Computed values

cubic KNbO3 | vdW-DF-C09 (remark: doubtful: it includes the strain energy of another functional's geometry) | heat of formation: -2.84 eV/atom [experiment: KNbO3 (orthorhombic perovskite, Amm2): formation enthalpy -2.769 eV/atom (powder, 298 K, oxide melt solution calorimetry with thermochemical cycle)]
ScFe4P2 (P4_2/mnm) | DFT (PBE) | unit-cell edge length a: 6.867 Å | cell length c: 3.590 Å [experiment: a = 6.962 Å (X-ray diffraction)]
NiMoAl10 (P312), -0.5% biaxial strain in the (0001) plane | DFT (PBE) | DOS within ~0.4 eV of EF: 0.497 states/eV per atom | strain energy: 0.360 meV atom⁻¹ | mean biaxial stress (tension positive): -0.769 GPa
Pt2Si (I4/mmm), +3.6% biaxial strain in the (110) plane | DFT (r2SCAN) | volume per atom: 16.3 Å^3/atom [experiment: unstrained Pt2Si (I4/mmm): volume 15.49 Å³/atom (diffraction)]
rock-salt CdTe (Fm-3m) | DFT (PBE) | C44: 15.43 GPa | Poisson's ratio (Voigt–Reuss–Hill average): 0.318 | longitudinal wave velocity of the polycrystalline aggregate: 3.242 km/s | polycrystalline transverse sound velocity: 1.674 km/s | θD^el: 182.1 K [experiment: CdTe (zincblende, F-43m): Poisson's ratio 0.41, longitudinal speed of sound 3.35 km/s, transverse speed of sound 1.7 km/s (300 K), Debye temperature 160 K (calorimetric, low-temperature limit)]
WSeTe, two-dimensional crystal | DFT (PBE) | calculated lowest direct bandgap: 1.263 eV
PtAl2 (Fm-3m), on the lattice of PtIn2 | DFT (PBE) | wavenumber of the lowest-lying optical phonon at the Brillouin zone centre (negative if imaginary): 100.5 cm-1
Al3Cu (Pm-3m) | DFT (PBEsol) | volume per atom: 14.8 Å^3/atom
Ba2TiSnO6 (P4/mmm), (001) in-plane biaxial strain of +2%, no out-of-plane cell relaxation | MACE-MPA-0 (machine-learned potential) | strain energy: 10.90 meV atom⁻¹ | mean biaxial stress (tension positive): 5.955 GPa
NbW3O8 (Cmmm), under uniaxial strain of +4.5% in the [001] direction | DFT (PBEsol) (remark: doubtful: the cells may differ in a second way, such as a distortion that only some of them made, so their differences needn't come from the stated change) | DOS within ~0.4 eV of EF: 0.409 states/eV per atom | strain energy: 47.56 meV atom⁻¹ | σ (uniaxial, tension positive): 13.18 GPa
Hf2TiNbN4 (R3m), (0001) in-plane biaxial strain of +2%, no out-of-plane cell relaxation | DFT (PBE) | DOS within ~0.2 eV of EF: 0.406 states/eV per atom
YAlN2 (P3m1) | SevenNet-0 (machine-learned potential) | Hill shear modulus: 30.74 GPa | isotropic Young's modulus in the Voigt–Reuss–Hill (VRH) scheme: 84.80 GPa | C11: 162.2 GPa | C12: 79.58 GPa | C13: 98.04 GPa | C33: 188.2 GPa
spinel Y2CdS4 (Fd-3m) | MACE-MPA-0+D3(BJ) (machine-learned potential) | volume per atom: 25.1 Å^3/atom
SrAl2PbO6 (P4/mmm) | revTPSS | DOS within ~0.2 eV of EF: 0.530 states/eV per atom
ScGe2SbSe5 (P3m1), (0001) in-plane biaxial strain of -2.25% | rev-vdW-DF2 | unit-cell edge length a: 3.871 Å | cell length c: 16.25 Å | theoretical density: 5.563 g/cm³ | mean nearest-neighbor separation: 2.721 Å | shortest Sb nearest-neighbour distance: 2.752 Å | longest Sb–X distance (X = first-shell neighbor): 3.056 Å
K6O2BrI (P4/mmm) | PBE+D3(BJ) | heat of formation: -1.46 eV/atom
BaSeO4 (F-43m) | HSE06@PBE | calculated lowest direct bandgap: 5.311 eV
ZrTiO4 (P21/m), at 3 GPa | DFT (r2SCAN) (remark: doubtful: the cell's symmetry or starting geometry may have kept it from a lower structure) | longest Ti–X distance (X = first-shell neighbor): 2.163 Å | volumetric change: -5.327 %
laitakarite (Bi4Se3) (R-3m) | r²SCAN+rVV10 (remark: doubtful: so small a gap may close between the k-points) | calculated bandgap energy: 0.07 eV
WMo2 (I4/mmm) | DFT (PBEsol) | DOS within ~0.2 eV of EF: 0.580 states/eV per atom
ScCu2InO4 (C2/m), under uniaxial strain of +1.5% in the [001] direction | PBE+D2 | calculated bandgap energy: 1.19 eV
Li5FBr4 (I4/mmm) | DFT (PBEsol) | calculated lowest direct bandgap: 3.734 eV
PdPt2Te3 (Cmc2_1), (001) in-plane biaxial strain of -1% | DFT (PBE) | unit-cell edge length a: 4.214 Å | lattice constant b: 22.02 Å | cell length c: 5.742 Å | theoretical density: 10.96 g/cm³ | mean nearest-neighbor separation: 2.793 Å | shortest Pd nearest-neighbour distance: 2.795 Å
BaCaZr2O6 (P4/mmm) | revPBE (remark: doubtful: it includes the strain energy of another functional's geometry) | heat of formation: -3.06 eV/atom
NiBr2 (R-3m) | vdW-DF-C09 | hole effective mass (harmonic mean over directions): 0.909 mₑ | largest atomic spin magnetic moment: 1.359 μ_B [experiment: ordered moment 2 μB (for Ni)]
RuCoNi (P2_1/m), (100) in-plane biaxial strain of +1% | DFT (PBEsol) | longest Co–X distance (X = first-shell neighbor): 2.581 Å | lattice strain perpendicular to the (100) planes: -0.663 %
Ba3Fe2O5F2 (I4/mmm) | PBE+U | largest atomic spin magnetic moment: 4.160 μ_B
1T-PdTe2 | rev-vdW-DF2 | DOS within ~0.2 eV of EF: 0.498 states/eV per atom | Fermi-surface average of vF: 6.496 10⁵ m/s | orientationally averaged unscreened plasma frequency: 5.567 eV | unscreened plasma energy in the basal plane: 5.769 eV | unscreened plasma frequency along c: 5.139 eV | direction-averaged ρλ: 13.17 10⁻¹⁶ Ω m² [experiment: plasma energy 4.5 eV (in the basal plane, 10 K, infrared reflectivity)]
Zn2Cd4SeTe5 (Pmm2), (010) in-plane biaxial strain of +0.8% | DFT (r2SCAN) | calculated bandgap energy: 1.05 eV
In2GaAlO6 (P-6m2) | GW (G₀W₀@PBE) | calculated bandgap energy: 3.07 eV
In2AlN3 (Cmc21), -0.8% biaxial strain in the (100) plane | PW91 | hole effective mass (harmonic mean over directions): 0.361 mₑ | strain energy: 1.656 meV atom⁻¹ | mean biaxial stress (tension positive): -2.141 GPa
lisitsynite (KBSi2O6), at 1.5 gigapascals | DFT (r2SCAN) | electron effective mass m*: 0.52 mₑ